Task: estimate the r2SCAN+U result for triclinic Fe3TiO6 (iron titanium oxide) (P-1).
Answer: magnetization M 0.0 μB/atom

Task: estimate the DFT (PBE) result for orthorhombic ordered BaI1.6Cl0.4 (Immm).
Answer: ρ_calc 3.55 g cm⁻³, energy relative to the most stable decomposition products 39 meV per atom and atomisation energy per atom 3.48 eV/atom

Task: estimate the DD-r2SCANH result for orthorhombic K2SiO3 (Cmcm).
Answer: theoretical VBM–CBM gap 8.1 eV

Measurements on FeB (Pnma) find a net moment of 0.55 μB/atom (from magnetic isotherms, on a polycrystal).
Q: What does DFT (r2SCAN) give for tetragonal FeB (iron boride) (I4_1/amd)?
A: The magnetization M is 1.1 μB/atom.

Q: What does DFT (r2SCAN) give for orthorhombic La2FeGe6 (lanthanum iron germanide) (Amm2)?
A: The average volume per atom is 22 Å³ per atom.

Q: What does vdW-DF3-opt2 give for rhombohedral Bi3IrS6 (bismuth iridium sulfide) (R3)?
A: The heat of formation is -0.3 eV/atom.

Q: What does DFT (PBE) give for orthorhombic CsSbTeO6 (Imma)?
A: The average volume per atom is 16 Å³ per atom.

When CdGa2S4 (I-4) is measured, the band gap is 3.44 eV (single crystal, photoelectric measurements).
Q: What does HSEsol give for cadmium thiogallate (CdGa2S4)?
A: The theoretical VBM–CBM gap is 3.3 eV.

Q: What does DFT (r2SCAN) give for CaTh2S4 (I-42d) (remark: the magnetic order is undecided)?
A: The largest atomic magnetic moment is 0.04 μ_B, the magnetic polarization J is 0.02 T, the magnitude of the spin polarisation of the Fermi-level density of states is 7 % and the ferromagnetic stabilization energy relative to the lowest competing magnetic order is 0.2 meV per magnetic atom.

Task: estimate the DFT (r2SCAN) result for monoclinic Ca3AgRuO6 (calcium silver ruthenium oxide) (C2/c).
Answer: magnetization M 0.0 μB/atom

Task: estimate the r2SCAN+D4 result for trigonal Zr3Te4Cl4 (P3m1).
Answer: heat of formation -1.4 eV/atom

Task: estimate the DFT (r2SCAN) result for tetragonal Ag4MoO5 (silver molybdenum oxide) (I-4).
Answer: average volume per atom 17 Å³ per atom